Calculated properties

Q: What does r²SCAN give for CoF2 (space group P42/mnm)?
A: The maximum local spin moment is 2.603 μB.
In experiments on it, the ordered moment is 2.57 μB (rutile, powder, for Co, neutron diffraction).

Task: estimate the PET-OMat-S (machine-learned potential) result for InScN2 (space group P4/mmm, no. 123).
Answer: E_f -0.79 eV/atom

Q: What does PET-OMat-S (machine-learned potential) give for Cr(Pt) in PtCs2H6 (space group Fm-3m, no. 225) (1/4 substitution)?
A: The substitutional energy is 2.93 eV.

Task: estimate the PBE+D4 result for Ga2AlTl3Se5Te (space group Cm, no. 8).
Answer: average volume per atom 28.4 Å^3/atom

Q: What does PBE give for a (001) slab of α-cristobalite SiO2 (d_slab = 8.8 Å)?
A: The ionization potential (IP) is 8.09 eV.
Measurements on SiO2 (amorphous) find an ionisation energy of 9.4 eV.

Task: estimate the SCAN result for RuIr3Se8 (space group R-3, no. 148) (remark: doubtful: it includes the strain energy of another functional's geometry).
Answer: energy relative to the composition-weighted average of RuSe2 and IrSe2 in their Pa-3 forms 6.042 meV per atom

Q: What does PET-MAD-S 1.6 (machine-learned potential) give for TlPbI3 (space group Cmcm)?
A: The E_f is -0.92 eV/atom.

Task: estimate the PBE+D3(BJ) result for GaAl3TeSe3 (space group Cm, no. 8).
Answer: compression modulus 29 GPa

Task: estimate the PBEsol result for the (100) surface of CsCNS (space group Pnma) (4.0 Å film).
Answer: ionization potential (IP) 5.88 eV

Q: What does optB88-vdW give for neutral V(Sn) in rock-salt SnTe (32-site supercell, μ_Te at the Te-rich limit)?
A: The formation energy E_f is 0.73 eV.

Task: estimate the PBE result for PdP2 (space group C2/c).
Answer: E_f -0.46 eV/atom

Q: What does HSE06@PBE give for a (110) slab of InSb (thickness ~9 Å, Bi replacing the outermost Sb atoms)?
A: The calculated band gap is 0.98 eV.

Q: What does mBJ give for Zn(Al) (next to 1 As, 1 P and 2 Sb) in GaAl5P2As3Sb (space group Cm, no. 8) (x_Zn = 6.67%) (remark: doubtful)?
A: The calculated largest energy gap near the Fermi level is 1.223 eV.

Task: estimate the PBEsol result for Fe(Mn) in MnMg3O4 (space group Pm-3m, no. 221) (1/4 substitution).
Answer: calculated largest energy gap near the Fermi level 0.506 eV and calculated highest occupied to lowest unoccupied eigenvalue gap 0.000 eV

Task: estimate the PBE result for Ge(Si) in NiCo3Si8 (space group Pm-3m, no. 221) (1/16 substitution).
Answer: substitutional energy 0.70 eV

Q: What does PBE+D3 give for a (111) slab of Cu3Au (roughly 11 angstroms thick)?
A: The DOS within ~0.2 eV of EF is 0.362 states/eV per atom.